First-principles data

Crystal	Space group	Case	Method	Remark	Volume [Å³/atom]	experiment
D022 NbPd3	I4/mmm	at a pressure of 8 GPa	r²SCAN	-	14.8	NbPd3 (I4/mmm) at ambient pressure: volume 14.90 Å³/atom (diffraction)
orthorhombic LiCu2TaSeS3	Imm2	-	MACE-MPA-0 (machine-learned potential)	-	24.3	-
rhombohedral CdTiO3	-	-	LDA	-	11.4	volume 11.85 Å³/atom (diffraction)
paramelaconite (Cu4O3)	-	(110)-plane biaxial strain: -0.8%	CHGNet 0.3.0 (machine-learned potential)	-	12.3	unstrained Cu4O3 (I41/amd): volume 12.09 Å³/atom (diffraction)
trigonal Zn2EuSb2	P-3m1	-	MACE-MPA-0 (machine-learned potential)	-	26.8	-
Na3NbO8	I-42m	-	r²SCAN	-	12.2	-
rhombohedral Ca3TeO6	R-3	-	HSE12s	-	13.1	-
Ti4N	Cmce	-	GGA-PBEsol	-	14.3	-
tetragonal TiMnPd6	P4/mmm	at a pressure of 10 GPa	GGA-PBEsol	-	13.7	-
InAlS2	C2/c	-	GGA-PBEsol	-	23.2	-
rhombohedral MgSc2S4	R-3m	-	r2SCAN+rVV10	-	23.6	MgSc2S4 (Fd-3m): volume 21.43 Å³/atom (diffraction)
tetragonal Ag4SO5	I4/m	-	SG4	-	11.6	-
tetragonal Ca7As3O2	I4/mmm	-	LDA	-	20.7	-
orthorhombic ordered GeS0.75Te0.25	Amm2	-	LDA	doubtful: it relaxed to a cell whose proportions differ from the given one's by over 8%	20.5	-
tetragonal SrAg2Sn2	P4/nmm	-	r²SCAN	-	25.5	SrAg2Sn2 (I4/mmm): volume 25.58 Å³/atom (diffraction)
trigonal TaOsAgO6	P312	(0001)-plane biaxial strain: +1%	r²SCAN	-	12.7	-
monoclinic GaTaO4	C2/m	-	PET-OMat-S (machine-learned potential)	-	12.9	-
orthorhombic CsAgPdSe2	Imm2	-	GGA-PBEsol	-	28.1	-
monoclinic Al4AsP3S8Se8	C2	-	r²SCAN	-	25.1	-
monoclinic ZrMoSe4	Cm	-	HSE06+D3(BJ)	-	20.7	-
orthorhombic W3ZrS6Te2	Imm2	-1% uniaxial strain parallel to [001]	HSE06+D3(BJ)	-	19.2	-
trigonal PS	P-3m1	-	LDA	doubtful: it relaxed to a cell whose proportions differ from the given one's by over 8%	16.8	PS (C2/c): volume 23.57 Å³/atom (diffraction)
trigonal ordered CrS1.5Se0.5	P3m1	-	r2SCAN+rVV10	-	17.1	-
tetragonal Fe3CoPd2Ni6	P4mm	-	PET-OMat-S (machine-learned potential)	-	11.9	-